Calculated properties

La3Y2Si5 (C2/m) by PET-OMat, harmonic, on a structure that the potential relaxed and DFT didn't => lowest zone-center optical phonon frequency (MLIP, imaginary shown as negative) 60 cm-1, MLIP highest zone-center phonon frequency without the non-analytical correction 330 cm-1, phonon ω_min over cell-doubling q (ML potential, < 0 if imaginary) 31 cm-1, most negative phonon frequency (MLIP, 0 if no imaginary modes) 0 cm-1, MLIP maximum phonon frequency 334 cm-1, average vibrational frequency calculated with a machine-learned force field 178 cm-1
In₂MgN₄Si (P2₁/m) by DFT (r2SCAN) => density ρ 5.24 g/cm^3, E_compound − E_competing phases 349 meV atom⁻¹, cohesive energy (E_coh) 4.18 eV atom⁻¹
AlB2-type chromium diboride (P6/mmm) by DFT (r2SCAN) => formation energy -0.35 eV atom⁻¹; vs lab value: formation enthalpy -119 kJ/mol (at 298 K, by solute-solvent drop calorimetry)
B₃Co₃Pd₄ (P6₃mc) by DFT (r2SCAN) => site magnetic moment (max.) 1.57 μ_B, saturation magnetization 0.47 T, absolute value of the spin polarization at EF 5 %, energy by which FM order is favored over the best competing order 12.8 meV per magnetic atom
Ag₂O₄RuZn (C2/c) by DFT (r2SCAN) => site magnetic moment (max.) 1.14 μ_B, saturation magnetization 0.00 T, energy by which FM order is favored over the best competing order -9 meV per magnetic atom
Ca₃MoO₅ (C2/c) by DFT (r2SCAN) => formation energy -2.80 eV atom⁻¹
Ag₃CuSTe (P4₃32) by HSE06+D3 => formation energy -0.09 eV atom⁻¹
Ir₃O₁₁Sm₃ (Pn-3) by DFT (r2SCAN) (remark: 4f moments left out; the magnetic order is undecided) => magnetic moment per atom 0.00 μB/atom
Nb8V10Sn5SbH2 (Pmmm) by DFT (PBEsol) => formation energy -0.13 eV atom⁻¹
(310)-oriented beta-Mn-type Al₂CMo₃ surface by DFT (r2SCAN) => surface energy 2.38 J/m^2
Zr3NS4O17F5 (P1) by DFT (r2SCAN) => density ρ 2.97 g/cm^3, E_compound − E_competing phases 80 meV atom⁻¹, cohesive energy (E_coh) 5.04 eV atom⁻¹
(100)-oriented Fe₂GaY₆ surface (Immm) by DFT (r2SCAN) => vacuum work function 2.91 eV